Calculated properties

| compound | symmetry | case | method | result | experiment |
|---|---|---|---|---|---|
| ScRhSi | Pnma | - | r2SCAN | lattice parameter a 6.507 Å; lattice constant b 4.060 Å; lattice parameter c 7.225 Å; crystallographic density Dx 6.124 g/cm^3; avg. NN distance rNN 2.554 Å | - |
| NaFeF₃ | Cmcm | +1% uniaxial strain parallel to [010] | PBEsol | lattice parameter a 2.918 Å; lattice constant b 10.56 Å; lattice parameter c 7.436 Å; crystallographic density Dx 3.936 g/cm^3; avg. NN distance rNN 2.109 Å; minimum first-shell distance around Fe 2.024 Å | NaFeF3 (Cmcm): a = 3.138, b = 10.209, c = 7.459 Å (on the paper's own axes) |
| AlWTiHf₂N₅ | Imm2 | +2% uniaxial strain parallel to [010] | r2SCAN | lattice parameter a 3.024 Å; lattice constant b 4.449 Å; lattice parameter c 15.44 Å; crystallographic density Dx 10.96 g/cm^3; avg. NN distance rNN 2.114 Å; minimum first-shell distance around Hf 2.141 Å | - |
| TlPbGeO₃F | P-6m2 | under an applied pressure of 5 GPa | HSE06 | lattice parameter a 5.685 Å; lattice parameter c 4.615 Å; crystallographic density Dx 7.087 g/cm^3; avg. NN distance rNN 2.017 Å; minimum first-shell distance around Pb 2.307 Å; maximum first-shell bond length around lead 2.307 Å | - |